First-principles data

According to DFT (r2SCAN), a titanium-on-vanadium substitution in NaCaVO4 (Cmcm, #63) (on 1 of 4 sublattice sites) has a lattice constant a of 5.877 Å, a lattice constant b of 9.329 Å, a lattice constant c of 7.146 Å, a mean distance from the doped site to its 4 nearest neighbours of 1.811 Å and a change in volume per atom of 1.111 %. According to DFT (r2SCAN), Zn substituting for Al (site 3 of 4) in GaAl2N2As (P3m1) (1 in 16) has a lattice constant a of 3.369 Å, a lattice constant c of 17.02 Å, a mean distance from the doped site to its 4 nearest neighbours of 2.098 Å and a change in volume per atom of 0.105 %. At the DFT-PBEsol level, HfZr2Cr2N5 (C2/m, #12) shows a lattice constant a of 9.739 Å, a lattice constant b of 4.450 Å, a lattice constant c of 6.861 Å, a density of 8.390 g/cm³, a mean distance to the nearest neighbour of 2.121 Å and a β of the conventional cell of 134.6 °. According to hybrid DFT (HSE06), ZnGaNO (Pmc21, #26) has a lattice constant a of 3.211 Å, a lattice constant b of 5.615 Å, a lattice constant c of 5.208 Å, a density of 5.840 g/cm³, a mean distance to the nearest neighbour of 1.921 Å and a shortest distance between two atoms of 1.885 Å. At the DFT (r2SCAN) level, Ag substituting for Ir in fcc Ir (Fm-3m) (3.7% Ag) shows a lattice constant a of 3.852 Å, a mean distance from the doped site to its 12 nearest neighbours of 2.759 Å and a change in volume per atom of 0.616 %. According to DFT-PBEsol, Co substituting for Ni in MnFePt2Ni2 (P1) (1 in 8) has a lattice constant a of 2.657 Å, a lattice constant b of 4.418 Å, a lattice constant c of 6.340 Å, a mean distance from the doped site to its 12 nearest neighbours of 2.605 Å and a change in volume per atom of -0.085 %. At the DFT (r2SCAN) level, NaCrF6 (Fm-3m, #225) shows a lattice constant a of 8.063 Å. According to DFT (r2SCAN), ScZn2 (P63/mmc) has a lattice constant a of 5.218 Å, a lattice constant c of 8.408 Å, a density of 5.886 g/cm³, a mean distance to the nearest neighbour of 2.708 Å and a mean distance from Sc to its 16 nearest neighbours of 3.076 Å. Measurements on it find a = 5.251, c = 8.477 Å (single crystal, single-crystal diffraction). At the DFT (r2SCAN) level, Co substituting for Sc in ScAlO3 perovskite (Pnma) (1 in 8) shows a lattice constant a of 5.201 Å, a lattice constant b of 7.195 Å, a lattice constant c of 4.937 Å, a mean distance from the doped site to its 8 nearest neighbours of 2.296 Å and a change in volume per atom of -0.506 %. According to DFT (r2SCAN), ordered Sn0.5Ge0.5Te (Cm, #8) has a lattice constant a of 7.912 Å, a lattice constant b of 4.331 Å and a lattice constant c of 28.53 Å. At the DFT-PBEsol level, Pt substituting for Ru in LaYRu4 (F-43m) (1 in 16) shows a lattice constant a of 7.547 Å, a mean distance from the doped site to its 6 nearest neighbours of 2.716 Å and a change in volume per atom of 0.469 %. At the hybrid DFT (HSE06) level, N substituting for O in Cs4RhO4 (I4/m) (1 in 16) (remark: not the ground state) shows a lattice constant a of 8.776 Å, a lattice constant c of 5.937 Å, a mean distance from the doped site to its nearest neighbour of 1.665 Å and a change in volume per atom of 0.394 %. At the DFT (r2SCAN) level, a silicon-on-carbon substitution (site 5 of 5) in ordered Ta0.2Nb1.8C (P3m1, #156) (6.67% Si doping) shows a lattice constant a of 3.153 Å, a lattice constant c of 24.98 Å, a mean distance from the doped site to its 6 nearest neighbours of 2.376 Å and a change in volume per atom of 1.774 %. According to DFT (r2SCAN), Ag2TlAsS4 (I222) has a lattice constant a of 6.710 Å, a lattice constant b of 6.934 Å, a lattice constant c of 8.213 Å, a density of 5.417 g/cm³, a mean distance to the nearest neighbour of 2.396 Å and a shortest distance between two atoms of 2.186 Å. At the DFT (r2SCAN) level, NiBi (Cmcm, #63) shows a lattice constant a of 3.721 Å, a lattice constant b of 10.02 Å and a lattice constant c of 4.006 Å. At the r²SCAN+rVV10 level, a ruthenium-on-titanium substitution in 1T-TiS2 (on 1 of 9 sublattice sites) shows a lattice constant a of 3.376 Å, a lattice constant c of 5.775 Å, a mean distance from the doped site to its 6 nearest neighbours of 2.406 Å and a change in volume per atom of -1.441 %.